First-principles data

ErBiO$_{3}$ (space group #161) by r2SCAN -> static relative permittivity 25.9
Cs$_{3}$Ag$_{3}$As$_{2}$ (space group #166) by r2SCAN+rVV10 -> calculated Kane energy at the minimum direct band gap 1.07 eV, calculated blueshift of the optical absorption onset from the electronic band gap 0.18 eV
TiSnSb (space group #70) by r2SCAN -> mean absorption cross section per unit volume of a small sphere in water at wavelengths from 700 to 1350 nm 4.4 μm² per μm³, mean absorption cross section per unit volume of a small sphere in water at wavelengths from 400 to 700 nm 10.3 μm² per μm³
VCrP2 (space group P-6m2) by r2SCAN -> V/N 12.8 Å3/atom
Ti$_{3}$O$_{5}$ (trititanium pentoxide) (space group #12) by r2SCAN+rVV10, for the best-conducting or the mean polarisation -> lowest plasmon energy for the most conductive or the average polarisation 2.41 eV
γ-tellurium dioxide by HSE06 -> calculated E$_{gap}$ 4.24 eV [lab value: TeO2 (amorphous): optical gap = 3.37 eV]
BNTe (space group P321) by r2SCAN -> V/N 19.8 Å3/atom
(NO)(ClF$_{4}$) (space group #108) by HSE06+D3 -> calculated E$_{gap}$ 3.73 eV
CaSiH (space group #63) by r2SCAN+rVV10 -> theoretical density 2.30 g/cm3, energy above the convex hull of competing phases 70 meV atom⁻¹, energy of cohesion 3.62 eV per atom, DOS at the Fermi level 0.22 per eV per atom
LiAsTe$_{2}$ (space group #227) by r2SCAN, averaged at 300 K -> ⟨m$_{h}$*⟩ 0.37 m_e
KLaTe$_{2}$ (space group #166) by r2SCAN+rVV10 -> wavenumber of the lowest optical phonon at the Γ point 89 1/cm, max. Gamma-point phonon frequency (incl. LO/TO splitting) 165 1/cm
Sr2Mg17 (space group R-3m) by PBEsol -> V/N 25.4 Å3/atom [lab value: Sr2Mg17 (P63/mmc): volume = 26.19 Å³/atom (diffraction)]
K$_{3}$Ba$_{3}$AsP$_{2}$ (space group #63) by HSE06 -> calculated smallest direct gap 1.21 eV
Ba3SbI3 (space group Pmmm) by r2SCAN+rVV10 -> ΔE$_{f}$ -1.83 eV per atom
LaMg$_{2}$Ga$_{2}$ (space group #139) by r2SCAN -> theoretical density 4.74 g/cm3, energy above the convex hull of competing phases -20 meV atom⁻¹, energy of cohesion 3.13 eV per atom, DOS at the Fermi level 0.33 per eV per atom
BiCr3Se6 (space group C2/m), element: Cr by r2SCAN+U (U by linear response) -> E$_{g}$ (r2SCAN+U, own U, V = 0) 0.17 eV